DFT results

TaNiSi (Pnma) by GGA-PBEsol -> cell volume per atom 13 Å^3/atom
TiFe₃Ga₂ (P4/mmm) by GGA-PBEsol -> cell volume per atom 12 Å^3/atom
Ti3Al7 (C2/m), -2.4% biaxial strain in the (001) plane by EAM (force field) -> cell volume per atom 16 Å^3/atom
SiC₂N₄ (Pn3̄m) by PBEsol+D3(BJ) -> cell volume per atom 21 Å^3/atom
Y₆Rh₂Al₅SnGe₄ (Amm2) by HSE06 hybrid DFT -> cell volume per atom 20 Å^3/atom
SbS₂ (C2/m), (001) in-plane biaxial strain of -1.5% by r2SCAN+D3(BJ) -> cell volume per atom 24 Å^3/atom
HfMoSi₂C₄ (P3m1) by r2SCAN meta-GGA -> cell volume per atom 12 Å^3/atom
WPd₇ (I4/mmm) by r2SCAN meta-GGA -> cell volume per atom 15 Å^3/atom
Nb₂MoO₆ (P3̄1m) by MACE-MPA-0 (machine-learned potential) -> cell volume per atom 12 Å^3/atom
LaGeNbO₆ (P3̄1c) by TM -> cell volume per atom 13 Å^3/atom
ZrTi₂Se₆ (C2/m), (001) in-plane biaxial strain of -2% by r2SCAN+D3(BJ) -> cell volume per atom 23 Å^3/atom
YSe (Pm3̄m) by GGA-PBEsol (remark: doubtful) -> cell volume per atom 21 Å^3/atom; vs expt.: YSe (Fm-3m): volume 23.76 Å³/atom (diffraction)